Calculated properties

At the r2SCAN+SOC level, Ge2 Si2 Ta1 Ti3 (Pmm2) shows a DOS within ~0.4 eV of E<sub>F</sub> of 0.515 states/eV per atom.
At the r²SCAN level, Fe1 Nb1 Ru2 (P4/mmm) shows a DOS within ~0.4 eV of E<sub>F</sub> of 0.561 states/eV per atom, a spin polarization P close to the Fermi level of -25.89 % and a largest single-site spin moment (m<sub>max</sub>) of 3.452 μB.
According to HSE06, V<sub>Al</sub> (q = 0) (next to 10 Al and 1 Co) in Al12 Co1 Mn1 (Amm2) (pure-element reservoirs, 28-atom supercell) (remark: doubtful: it includes the strain energy of another functional's geometry) has a ΔE<sub>f</sub> of 0.20 eV.
At the HSE06 level, Ga5PAs3Sb (Imm2) (remark: doubtful: it includes the strain energy of another functional's geometry) shows a formation enthalpy of -0.40 eV/atom.
According to PBEsol, Y<sub>Sc</sub> (q = 0) in Mg14 Sc1 Y1 (P4/mmm) (pure-element reservoirs, 64-atom supercell) has a ΔE<sub>f</sub> of -0.27 eV.
At the PBEsol level, a neutral O vacancy in Rb5NaO2Te (P4/mmm) (36-atom cell, from the pure elements) shows a ΔE<sub>f</sub> of 2.78 eV.
At the r²SCAN level, the Ag2 Al1 (110) surface (C2/c) (8.2 Å thin film) (remark: doubtful: a label or description may not fit the structure that was computed) shows an E<sub>vac</sub> − E<sub>F</sub> of 4.26 eV.
At the MACE-MPA-0 (machine-learned potential) level, Nb1 Sn2 (I4/mcm) shows a formation enthalpy of -0.14 eV/atom.
According to HSE06, a neutral Sr-on-Ba antisite in Ba2SrNBi (P4/mmm) (30-atom cell) (remark: doubtful) has a calculated max. energy gap near E<sub>F</sub> of 0.280 eV.
At the r²SCAN level, a 2D sheet of orthorhombic WTe<sub>2</sub> (1 ML) shows an E<sub>vac</sub> − E<sub>F</sub> of 4.61 eV. Experimentally, WTe2 (Pmn21) has a work function of 4.9 eV ((001) face, laser ARPES).
At the B1WC level, Cd5 Hg3 Se6 Te2 (P1) shows a calculated max. energy gap near E<sub>F</sub> of 0.577 eV and a calculated HOMO-LUMO energy gap ΔE<sub>HL</sub> of 0.577 eV.
At the PBEsol level, the Bi2 Mg1 Sr2 (100) surface (Cmc2<sub>1</sub>) (4.9 Å thin film) shows an ionization potential (IP) of 3.88 eV.